Computed values

| Formula | Symmetry | Case | experiment | Functional | Remark | Result |
|---|---|---|---|---|---|---|
| TaNbN2 | P-6m2 | - | - | PET-MAD-S 1.6 (machine-learned potential) | - | stiffness matrix element C44 187.8 GPa; Poisson's ratio (Hill) 0.210; speed of sound (longitudinal, polycrystalline) 6.525 km/s; polycrystalline shear wave velocity 3.955 km/s; Debye temperature derived from elastic moduli 591.7 K |
| zinc blende MgS | - | under uniaxial strain of +1.5% in the [111] direction | - | r2SCAN meta-GGA | - | wavenumber of the lowest-lying optical phonon at the Brillouin zone centre (negative if imaginary) 331.9 cm-1 |
| C | Fd-3m | - | bulk modulus 446 GPa (diamond) | GGA-PBEsol | - | K0 449 GPa |
| 4H-Ge | #194 | +2% (0001) biaxial strain | unstrained Ge (Fd-3m): volume 22.63 Å³/atom (diffraction) | PET-OMAD-S (machine-learned potential) | - | volume 24 A^3/atom |
| Cd5S4Se | Imm2 | - | - | GGA-PBEsol | - | unit cell dimension a 4.160 Å; unit-cell parameter b 20.81 Å; cell length c 5.879 Å; theoretical density 5.019 g/cc; mean nearest-neighbour (NN) spacing 2.534 Å; shortest Se–neighbor distance in the first coordination shell 2.618 Å |
| KLiNb2O6 | #160 | -0.8% (0001) biaxial strain | - | SCAN | doubtful | reciprocal of the direction-averaged inverse hole effective mass 2.030 m_e |
| η2-AlCu | - | - | - | revPBE+D3(BJ) | - | DOS within ~0.2 eV of EF 0.205 states/eV per atom |
| CaPb2V2O7 | #36 | - | - | PBE+U | - | formation enthalpy -2.3 eV per atom |
| RuNiAg2 | #123 | - | - | PET-OMat-S (machine-learned potential) | - | volume 15 A^3/atom |
| TaNbIr2 | #123 | - | - | GGA-PBE | - | DOS within ~0.2 eV of EF 0.774 states/eV per atom |
| Tl3BiCl6 | Fm-3m | - | - | GGA-PBEsol | - | volume 35 A^3/atom |
| CrPCl | #187 | at 2 gigapascals | - | r2SCAN+rVV10 | - | DOS within ~0.2 eV of EF 0.768 states/eV per atom; spin polarization near the Fermi level 85.42 %; maximum site-projected spin moment 3.831 μ_B |
| villiaumite (NaF) | - | - | static permittivity 5.1 (table mostly at 300 K) | r2SCAN+D3(BJ)-ATM | - | ε(0) 5 |
| HfPdCo2Si4 | #6 | at 8 gigapascals | - | r2SCAN meta-GGA | - | DOS within ~0.2 eV of EF 0.371 states/eV per atom |
| TiVCN | #160 | same cell size and shape as TiNbCN | - | r2SCAN+rVV10 | - | calculated band-gap energy 0.0 eV |
| SnWO5 | #26 | (100)-plane biaxial strain: +1.6%, cell clamped out of plane | - | GGA-PBE | - | mean nearest-neighbour (NN) spacing 1.886 Å; shortest W–neighbor distance in the first coordination shell 1.813 Å; longest W bond length in the first coordination shell 1.888 Å |